DFT results

| compound | space group | system | functional | result | experiment |
|---|---|---|---|---|---|
| CdCl2 | P-4m2 | sheet, 1 layer | r²SCAN+rVV10 | electron affinity 4.04 eV | - |
| hafnium tantalum niobium carbide HfTaNbC₃ | Imm2 | neutral C vacancy (site 2 of 3), 30-atom supercell | DFT (PBEsol) | density of states within about 0.4 eV of the Fermi level 0.290 states/eV per atom | - |
| ordered Na₁.₅Li₁.₅Sb(11-20) | P3m1 | 7.6 Å slab | HSE06@PBE | calculated smallest direct gap 1.234 eV | - |
| orthorhombic KCNS(010) | - | 9.9 Å slab | DFT (PBE) | electron affinity 1.68 eV | - |
| zinc-blende ZnO | - | neutral O vacancy, 32-atom simulation cell, O-rich chemical potentials | DFT (r2SCAN) | formation energy 4.09 eV | - |
| fergusonite LuTaO₄(010) | C2/c | 5.4 Å slab | MACE-MPA-0 (machine-learned potential) | surface energy 1.22 J/m² | - |
| platinum sulfide PtS₂ | P-3m1 | - | LDA (VWN) | calculated band gap 0.00 eV | band gap = 0.7 eV (powder, quoted from Hulliger) |
| Pt-Cd-Al compound PtCdAl₂ | P-3m1 | (10-10) facet, 3.6 Å slab | DFT (PBEsol) | density of states within about 0.2 eV of the Fermi level 0.587 states/eV per atom | - |
| ordered Sn₀.₅Si₀.₅O₂(110) | C222₁ | 10.2 Å slab | PW91 | ionization potential 8.36 eV | - |
| Mn₂AlB₂ MAB phase(100) | - | 5.8 Å slab | DFT (PBE) | mean distance to the nearest neighbour 2.007 Å; distance between the film's outermost nuclei 4.514 Å; shortest distance between two atoms 1.760 Å | - |
| MgZnO2 | P-4m2 | neutral O vacancy, 32-atom cell | r²SCANh | calculated widest gap near the Fermi level 3.298 eV; calculated gap between filled and empty levels 3.298 eV | MgZnO2 (alloy, P63mc): band gap = 4.5 eV (film) |
| Y₂C₂IBr | Cm | - | DFT (r2SCAN) | density of states within about 0.2 eV of the Fermi level 0.270 states/eV per atom | - |
| WC-type MoC | - | - | DFT (PBE) | density of states within about 0.2 eV of the Fermi level 0.215 states/eV per atom; mean Fermi velocity 5.513 10⁵ m/s | - |
| ordered AlP₀.₅As₀.₅(11-20) | R3m | 3.9 Å slab | DFT (PBEsol) | surface energy 0.73 J/m² | - |
| titanium selenide TiSe | Pnma | (100) facet, 9.6 Å slab | PET-OMat-S (machine-learned potential) | surface energy 1.12 J/m² | - |
| In2GaAlO6 | R3 | Sn substituting for Ga, 1 in 4 | MACE-MPA-0 (machine-learned potential) | substitution energy 1.25 eV | - |